{"compound": "Y6GaSe3S2", "space_group": "C2/m", "system": "(10-1) surface", "method": "r2SCAN+rVV10", "vacuum work function [eV]": 2.85}
{"compound": "CaTeO4", "space_group": "Pbcn", "method": "r2SCAN+rVV10", "computed energy gap [eV]": 3.22}
{"compound": "TlGe3SbTe5", "space_group": "R3m", "system": "start: r²SCAN", "method": "GW (G₀W₀@r2SCAN)", "computed energy gap [eV]": 0.68}
{"compound": "ordered Ga0.5Al0.5Sb", "space_group": "R3m", "system": "Mg_Ga", "method": "a hydrogen-like model (on r2SCAN's band mass)", "remark": "a hydrogen-like estimate", "acceptor CTL w.r.t. VBM [eV]": 0.03, "depth of the defect's deepest level from the nearer band edge [eV]": 0.03}
{"compound": "ZrYO3", "space_group": "C2", "system": "Pd_i", "method": "the study of a defect (r2SCAN, against HSE06's band edges)", "ΔEf of the defect at midgap under optimal growth conditions for its formation [eV]": 2.29, "interstitial E_f at EF = Eg/2 (elemental chemical potential) [eV]": 1.08}
{"compound": "arsenopyrite-type IrN2", "system": "Mg_i", "method": "the study of a defect (r2SCAN, against HSE06's band edges)", "ΔEf of the defect at midgap under optimal growth conditions for its formation [eV]": 6.59, "interstitial E_f at EF = Eg/2 (elemental chemical potential) [eV]": 5.05}
{"compound": "GaTa3C2", "space_group": "P6_3/mmc", "method": "r2SCAN", "incompressibility [GPa]": 244}
{"compound": "HfZnN2", "space_group": "Pna2_1", "system": "(1 1 0)-oriented surface", "method": "r2SCAN+rVV10", "VBM depth below vacuum [eV]": 4.62}
{"compound": "CuAu-I-type PtMn", "method": "r2SCAN", "atomic volume [Å^3/atom]": 14.7, "experiment": "volume = 13.79 Å³/atom (diffraction)"}
{"compound": "elpasolite Cs2LiYCl6", "space_group": "Fm-3m", "method": "an optimally tuned hybrid (PBE-based)", "tuned short-range exact-exchange mixing parameter [%]": 46.6, "spatial spread of the Wannier orbital on which the hybrid functional is tuned [Å²]": 1.74}
{"compound": "Sc3Sb2Te", "space_group": "Immm", "method": "r2SCAN", "shear modulus [GPa]": 43, "elastic modulus (E) [GPa]": 106}
{"compound": "NiNb3", "space_group": "Pm-3n", "method": "r2SCAN", "atomic volume [Å^3/atom]": 16.3}